How well do first-principles methods describe C6H2CaO4S (Pbcm)?

Volume. Calculations give 11.73 Å³/atom with r2SCAN+rVV10. Experiment gives 11.92 Å³/atom (293 K, diffraction).